Zr2Ta3Ir (space group P63/mmc), (10-10) surface, 14.3 Å film by DFT-PBEsol => mean density of states in a window of roughly ±0.2 eV centred on E<sub>F</sub> 1.011 states/eV per atom
tetragonal Ba<sub>4</sub>Sr<sub>5</sub>Ir (space group I4/mmm), neutral interstitial Sr (Sr<sub>i</sub>), 30-atom supercell, referenced to the pure elements by DFT-PBEsol => ΔE<sub>f</sub> 1.36 eV
tetragonal BaYSb (space group I4/mmm) by MACE-MPA-0 (machine-learned potential) => atomic volume 36.0 Å³/atom
copper molybdate-III (space group P-1), Li atom occupying a Mo lattice site (LiMo), on 1 of 4 sublattice sites by r2SCAN+rVV10 (remark: not the ground state) => net μ<sub>spin</sub> per cell 3 Bohr magnetons, largest local magnetic moment (spin contribution) 0.989 Bohr magnetons
monoclinic CuIrS<sub>2</sub> (space group C2/m), (100) slab, d<sub>slab</sub> = 5.8 Å by DFT (LDA) (remark: doubtful: it includes the strain energy of another functional's geometry) => surface energy σ 1.09 J m-2
trigonal Co<sub>5</sub>Pd<sub>3</sub> (space group P3m1), (11-20) slab, d<sub>slab</sub> = 5.2 Å by hybrid DFT (HSE06) (remark: doubtful: the run may have ended in a false, metastable or unconverged electronic or spin state) => magnetic moment per atom 1.42 Bohr magnetons per atom
tetragonal Cu<sub>4</sub>Zn<sub>5</sub> (space group I4/mmm), Hg atom occupying a Zn lattice site (HgZn) (next to 6 Cu and 6 Zn), on 1 of 15 sublattice sites by DFT-PBEsol => substitution energy 0.67 eV
rhombohedral Ti<sub>3</sub>WRu<sub>4</sub> (space group R-3m), neutral Ru vacancy (VRu) (next to 7 Ti and 1 W), simulation box of 32 atoms by optPBE-vdW => mean density of states in a window of roughly ±0.4 eV centred on E<sub>F</sub> 0.922 states/eV per atom
tetragonal Mn<sub>2</sub>GeSe<sub>4</sub> (space group I-42m) by SevenNet-0 (machine-learned potential) (remark: not the ground state) => atomic volume 27.2 Å³/atom [experiment: Mn2GeSe4 (Pnma): volume 23.35 Å³/atom (diffraction)]
HfTiCu3 (space group P4/nmm) by DFT-PBEsol => incompressibility 149 GPa
CrFe2Pd8 (space group C2/m) by PET-OMat-S (machine-learned potential) (remark: not the ground state) => atomic volume 14.7 Å³/atom
trigonal Ta<sub>2</sub>WSe<sub>4</sub>Te<sub>2</sub> (space group P3m1), I atom occupying a Se lattice site (ISe) (site 2 of 4), on 1 of 16 sublattice sites by r2SCAN+rVV10 => unit cell dimension a 3.486 Å, c lattice constant 20.89 Å, avg. dopant–NN distance (3 neighbors) 2.867 Å, relative change in mean atomic volume 1.464 %
Sc6Sb5Te (space group C2/m), (010) surface, 18.5 Å film by vdW-DF3-opt1 (remark: doubtful: it includes the strain energy of another functional's geometry) => surface energy σ 1.31 J m-2
tetragonal Ti<sub>2</sub>Rh (space group I4/mmm) by DFT-PBEsol => atomic volume 14.9 Å³/atom
MgSnGe2O6 (space group R3) by r2SCAN+rVV10 (remark: doubtful) => directional harmonic mean hole mass ⟨1/m<sub>h</sub>*⟩⁻¹ 0.853 m_e
TiNbCo2Cu (space group Pmc21) by vdW-DF2 (remark: doubtful: it includes the strain energy of another functional's geometry) => mixing energy relative to Ti<sub>2</sub>Co<sub>2</sub>Cu and Nb<sub>2</sub>Co<sub>2</sub>Cu in the P4/mbm structure 4.833 meV/atom
SrGeTeO6 (space group P312), (11-20) surface, 10.2 Å film by DFT-PBEsol => surface energy σ 1.18 J m-2
FePt<sub>2</sub>Au, film, in (11-20) orientation,, thickness ~8 Å, Li replacing the outermost Au atoms by DFT (LDA) => mean density of states in a window of roughly ±0.2 eV centred on E<sub>F</sub> 0.817 states/eV per atom, spin polarization near E<sub>F</sub> -33.89 %, largest local magnetic moment (spin contribution) 3.095 Bohr magnetons
orthorhombic WRh<sub>2</sub>Co (space group Amm2) by DFT-PBEsol => mean density of states in a window of roughly ±0.4 eV centred on E<sub>F</sub> 0.724 states/eV per atom, spin polarization near E<sub>F</sub> -3.30 %, largest local magnetic moment (spin contribution) 0.659 Bohr magnetons
TiGeO<sub>4</sub>, film, in (100) orientation,, thickness: approx. 9 Å, indexing: ordered cell, substitution: Hf for outermost Ti by DFT (r2SCAN) => calculated minimum direct band gap 3.274 eV
Ti3Cu (space group P4/mmm), (110) surface, 4.0 Å film by DFT (LDA) => mean density of states in a window of roughly ±0.2 eV centred on E<sub>F</sub> 1.477 states/eV per atom
triclinic bismuth dioxide (space group P-1), Cr atom occupying a Bi lattice site (CrBi) (6-fold site), on 1 of 12 sublattice sites by DFT (r2SCAN) => unit cell dimension a 5.133 Å, cell length b 5.588 Å, c lattice constant 6.591 Å, avg. dopant–NN distance (6 neighbors) 1.914 Å, relative change in mean atomic volume -2.111 %
trigonal Ca<sub>3</sub>STe<sub>2</sub> (space group P-3m1), (11-20) slab, d<sub>slab</sub> = 8.6 Å by DFT (r2SCAN) => E<sub>vac</sub> − E<sub>VBM</sub> 4.66 eV
cubic strontium hexafluorogermanate (space group Fm-3m), (110) slab, d<sub>slab</sub> = 14.9 Å by HISS => CBM depth below vacuum 2.33 eV
tetragonal Au<sub>5</sub>Cu<sub>3</sub> (space group P4/mmm), (110) slab, d<sub>slab</sub> = 4.0 Å by DFT (r2SCAN) => mean density of states in a window of roughly ±0.2 eV centred on E<sub>F</sub> 0.295 states/eV per atom
ScRh6As4 (space group P-6m2), Si substituting for As (9-fold site), 1 in 12 by DFT (r2SCAN) => mean density of states in a window of roughly ±0.4 eV centred on E<sub>F</sub> 0.506 states/eV per atom
orthorhombic Sr<sub>2</sub>MgBi<sub>2</sub> (space group Cmc2<sub>1</sub>), (100) slab, d<sub>slab</sub> = 7.3 Å by hybrid DFT (HSE06) => CBM depth below vacuum 3.51 eV
Hf3Nb3TiC7 (space group Cm) by r2SCAN-L => mean density of states in a window of roughly ±0.4 eV centred on E<sub>F</sub> 0.256 states/eV per atom
cubic BaBi<sub>3</sub> (space group Pm-3m), (111) slab, d<sub>slab</sub> = 11.7 Å by hybrid DFT (HSE06) (remark: doubtful: it includes the strain energy of another functional's geometry) => surface energy σ 0.30 J m-2
cubic BaSrAgBi (space group F-43m) by r2SCAN+SOC (remark: doubtful) => calculated minimum direct band gap 0.668 eV
titanium aluminum carbide 312 MAX phase, Ge atom occupying a C lattice site (GeC), on 1 of 16 sublattice sites by mBEEF => mean density of states in a window of roughly ±0.4 eV centred on E<sub>F</sub> 0.315 states/eV per atom
tetragonal In<sub>3</sub>SbSe<sub>2</sub> (space group I4/mmm), neutral In-on-Sb antisite defect (InSb), 30-atom supercell, referenced to the pure elements by MS-PBEl (remark: doubtful: it includes the strain energy of another functional's geometry) => ΔE<sub>f</sub> 0.37 eV